First-principles data

tetragonal Sc5SiTe4 in I4/m
functional: OFR2
electronic DOS in a window of about ±0.2 eV centered on the Fermi energy: 0.616 states/eV per atom

Mg2Cu4SiGeS6Se2 in Cm, at 20 GPa
functional: WC
theoretical band gap Eg: 0.85 eV

tetragonal Pt5ScSb in P4/mmm
functional: r2SCAN meta-GGA
theoretical band gap Eg: 0.00 eV

BaSrSe2O8 in P-3m1, on the lattice of BaSrS2O8
functional: LMBJ
theoretical minimum direct energy gap: 6.795 eV

orthorhombic ordered GaP0.25As0.25Sb0.5 in Amm2
functional: DFT-LDA
ΔEf: -0.20 eV/atom

MoOs3 in Pmmn, +1.5% biaxial strain in the (100) plane
functional: HSE06 hybrid DFT
V/N: 14.5 Å³/atom

montroydite (mercuric oxide) in Pnma, -0.8% uniaxial strain along [010]
functional: rev-vdW-DF2
V/N: 16.6 Å³/atom
expt.: unstrained HgO (Pnma): volume = 16.07 Å³/atom (diffraction)

monoclinic C18H8N4O2 in C2/m, at 1 GPa
functional: r2SCAN+D3(BJ)
a-axis length: 10.18 Å
b: 15.82 Å
c-axis lattice parameter: 3.613 Å
density: 1.785 g/cm³
⟨dNN⟩: 1.200 Å
expt.: C18H8N4O2 (C2/m): a = 10.591, b = 16.035, c = 3.802 Å (296 K, X-ray diffraction, on the paper's own axes)

SnSSe in Pmc21
functional: B1WC
theoretical band gap Eg: 1.52 eV
expt.: SnSSe (alloy, P-3m1): band gap = 1.59 eV (nanostructure, diffuse reflectance)

trigonal ordered Hg0.25Cd0.75S0.75Te0.25 in P3m1
functional: r2SCAN meta-GGA
density: 5.663 g/cm³
⟨dNN⟩: 2.590 Å
a-axis length: 4.290 Å
c-axis lattice parameter: 14.01 Å
mean bond length between the Cd site and its 4 nearest neighbours: 2.645 Å

hexagonal palladium(II) selenide (PdSe) in P6_3mc
functional: DFT-LDA
electronic DOS in a window of about ±0.2 eV centered on the Fermi energy: 0.822 states/eV per atom
average Fermi velocity: 4.762 10⁵ m/s
relative total energy (R-3m phase taken as zero): 181.1 meV atom⁻¹

monoclinic BiZnMgSbN4 in Pc, +2% biaxial strain in the (001) plane, other dimensions held
functional: PET-OMat-S (machine-learned potential)
energy difference ΔE with respect to the unstrained lattice: 7.050 meV atom⁻¹
average in-plane stress (σxx + σyy)/2 (tensile > 0): 3.564 GPa

Ti3Ru2Cu in P4/mmm, +0.8% uniaxial strain along [001]
functional: SG4
V/N: 14.2 Å³/atom

orthorhombic mercury selenide (HgSe) in Pnma
functional: rev-vdW-DF2
hole effective mass (harmonic mean over directions): 0.573 m0
expt.: HgSe (zinc blende, F-43m): hole mass = 0.78 m_e

monoclinic Cu3Pt2Co2 in C2/m, +1.5% biaxial strain in the (001) plane, other dimensions held
functional: r2SCAN meta-GGA
theoretical band gap Eg: 0.00 eV

monoclinic SnNbHf2S8 in P2/m, +2% uniaxial strain along [001], other dimensions held
functional: optB88-vdW
electronic DOS in a window of about ±0.4 eV centered on the Fermi energy: 0.284 states/eV per atom

orthorhombic aluminum selenide (Al2Se3) in Pna2_1
functional: r2SCAN meta-GGA
longest Se bond length in the first coordination shell: 3.245 Å

monoclinic ordered GeSb2Se0.5Te3.5 in Pm
functional: HSE06 hybrid DFT
theoretical band gap Eg: 0.38 eV

orthorhombic silver tricyanomethanide (AgC4N3) in Ima2, at 6 GPa
functional: r2SCAN+D3(BJ)
remark: doubtful
hole effective mass (harmonic mean over directions): 1.726 m0

tetragonal AlAuTeSe in P4mm, at 8 GPa
functional: DFT (PBEsol)
V/N: 20.0 Å³/atom

monoclinic PtVTe4 in P2/m
functional: vdW-DF2
electronic DOS in a window of about ±0.2 eV centered on the Fermi energy: 0.672 states/eV per atom
spin polarization near EF: 46.26 %
max. atomic spin moment ms: 1.646 μB

orthorhombic Sc2SeO5 in Aem2
functional: HSE06+D3(BJ)
theoretical minimum direct energy gap: 5.031 eV

trigonal AlPtLaO6 in P312
functional: r2SCAN meta-GGA
V/N: 12.9 Å³/atom

C11b Cr2Al in I4/mmm, at 4 GPa
functional: r2SCAN meta-GGA
relative volume variation: -1.914 %